| Compound | Space group | System | experiment | Theory | Result |
|---|---|---|---|---|---|
| MgCoSiO₄ | Pnma, no. 62 | - | - | r²SCAN+U | ΔH_f -2.61 eV/atom |
| YInSe3 | R3m | - | - | DD-RSH-CAM with spin-orbit coupling | calculated band gap 1.69 eV |
| LuTiO₃ | Pnma, no. 62 | - | - | r²SCAN+U | incompressibility 189 GPa |
| Cu2MgSiSe4 | I-42m | - | - | r2SCAN meta-GGA | ΔH_f -0.64 eV/atom |
| SnAs₄O₁₂ | Pbcn, no. 60 | - | - | r2SCAN meta-GGA | net magnetic moment μ 0.00 μB/atom |
| Cu₂HgGeTeS₃ | Cm, no. 8 | temperature: 300 | - | Boltzmann equation in r²SCAN | κ_l,avg (300 K, phonon BTE, r2SCAN) 1.22 W m⁻¹ K⁻¹; minimum principal component of κ_ph(300 K) from the BTE at the r²SCAN level 0.96 W m⁻¹ K⁻¹; κ_L anisotropy (max/min) at room temperature from the r²SCAN phonon BTE 1.41; average phonon linewidth-to-frequency ratio at room temperature from the Boltzmann transport equation with r2SCAN 4.18 %; ratio of coherence conductivity κ_c to total lattice thermal conductivity κ_L at room temperature (BTE with the r2SCAN functional) 8.05 % |
| CdAs2 | Pna21 | - | - | r²SCAN+rVV10 | cell volume per atom 27.0 A^3/atom |
| Pb₄RhSb₃O₁₃ | R3m, no. 160 | - | - | r2SCAN meta-GGA | cell volume per atom 13.8 A^3/atom |
| Sc₃Ni₄Si₄ | Immm, no. 71 | - | - | linear response in r²SCAN | electron-phonon mass enhancement parameter λ at the r2SCAN level, after any spin-orbit coupling correction 0.26 |
| La₃Ir₃O₁₁ | Pn3̄, no. 201 | - | - | r2SCAN meta-GGA | spectral width of the hyperbolic region 0.00 eV; C* 9; color coordinate L* 48; CIE a* -7; b* -6; minimum plasma frequency over polarization directions 0.61 eV |
| RbLa₂Mn₂O₇ | I4/mmm, no. 139 | double counting: following, bands: pbesol, kelvin: 600 | - | PBEsol+DMFT at 600 K, paramagnetic, with an assumed rate for phonons | DMFT-calculated dc resistivity in the PM phase at 600 K 3611 μΩ-cm; paramagnetic DMFT Seebeck coefficient at 600 K -10.5 uV/K |
| delafossite copper indium oxide | R3̄m, no. 166 | - | - | Boltzmann equation in the hybrid HSE06 | κ_C/(κ_P + κ_C) at room temperature (phonon BTE, HSE06) 0.32 %; κ_L,max/κ_L,min at room temperature (HSE06, BTE) 1.56; lattice thermal conductivity along the least conductive direction at room temperature (BTE, HSE06) 26.80 W m⁻¹ K⁻¹; average phonon linewidth-to-frequency ratio at room temperature from the Boltzmann transport equation with HSE06 1.14 %; directionally averaged HSE06 κ_L at room temperature 31.83 W m⁻¹ K⁻¹ |
| Nb₂CAs MAX phase(101̄1) surface | - | - | - | r2SCAN meta-GGA | surface energy 1.96 J m⁻² |
| Cu6MnTaSe8 | F-43m | - | - | HSE06 hybrid DFT | net magnetic moment μ 0.00 μB/atom |
| HfVMo(121) surface | Imma, no. 74 | - | - | r2SCAN meta-GGA | surface energy 2.58 J m⁻² |
| Mg5Ga2 | Ibam | - | formation enthalpy = -76.3 kJ/mol (referred to solid Mg and solid Ga) | DFT-LDA | ΔH_f -0.14 eV/atom |
| Rb2Ba(CO3)2 | R-3m | start: r²SCAN | - | G0W0 from r²SCAN | minimum direct G0W0 band gap (r2SCAN starting point) 6.76 eV; lowest direct bandgap relative to the fundamental bandgap (one-shot GW from r2SCAN) 0.00 eV |
| TiSnO₄ | Cmmm, no. 65 | - | - | perturbation theory (r²SCAN+U) | ε_∞ (AMSET input) 5.1 |
| Na₄Cu₃GaO₈ | C2/m, no. 12 | - | - | r²SCAN+U | cell volume per atom 10.9 A^3/atom |
| GdSF (gadolinium sulfofluoride) | P4/nmm, no. 129 | wavelength: 248 | - | HSE06 with independent particles, at long wavelengths | zero-frequency refractive index n(0) from HSE06 bands in the IPA 2.27; HSE06 independent-particle birefringence in the long-wavelength limit 0.176 |
| Gd₂Fe₁₇C₃(112̄0) surface | R3̄m, no. 166 | - | - | r2SCAN meta-GGA | surface energy 2.15 J m⁻² |
| SrRh₂Ge₂(103) surface | I4/mmm, no. 139 | - | - | r2SCAN meta-GGA | E_vac − E_F 3.77 eV |
| TlCuZrSe3 | Cmcm | - | - | r2SCAN meta-GGA | calculated band gap 0.54 eV |
| CaFeTeO6 | P312 | - | - | PBEsol+DMFT at 600 K with no U on the anions | E(α = 5 μm⁻¹) in DMFT (insulator) 1.9 eV; α(633 nm) from DMFT 6.2 per μm; reflectivity at 633 nm (DMFT) 21 %; paramagnetic band gap in the DMFT optical calculation 0.4 eV; DMFT solar absorptance of an insulating film 200 nm thick 54 % |
| Nb₅Ge₃C(101̄2) surface | P6₃/mcm, no. 193 | - | - | r2SCAN meta-GGA | E_vac − E_F 3.95 eV |
| Ti4V3 | R-3m | - | - | r2SCAN meta-GGA | shear modulus 41 GPa; Young's modulus E 111 GPa |
| chalcopyrite copper aluminium disulphide | - | - | - | r2SCAN meta-GGA | maximum directional lattice thermal conductivity at room temperature from the Boltzmann transport equation with r2SCAN 7.13 W m⁻¹ K⁻¹ |
| Ba₃ZnO₄ | P2₁/m, no. 11 | - | - | r2SCAN meta-GGA | incompressibility 77 GPa |
| Ti₄Os₅Al | P4/mmm, no. 123 | - | - | r2SCAN meta-GGA | density 13.49 g cm⁻³; energy relative to competing phases 2 meV atom⁻¹; cohesive energy 7.05 eV/atom; total density of states (TDOS) at E_F 0.24 per eV per atom |
| YWN₂ | P1̄, no. 2 | - | - | r2SCAN meta-GGA | net magnetic moment μ 0.00 μB/atom |
| SbSiTe3 | R-3 | temperature: 300, bands: hse06, carriers: electrons, doping: 19 | - | strained cells' stresses (r²SCAN+rVV10) | longitudinal modulus M passed to AMSET 43 GPa |
| Sb₂TeSe₂ | Pnma, no. 62 | - | Sb2TeSe2 (R3m): volume = 28.79 Å³/atom (diffraction) | r²SCAN+rVV10 | cell volume per atom 29.3 A^3/atom |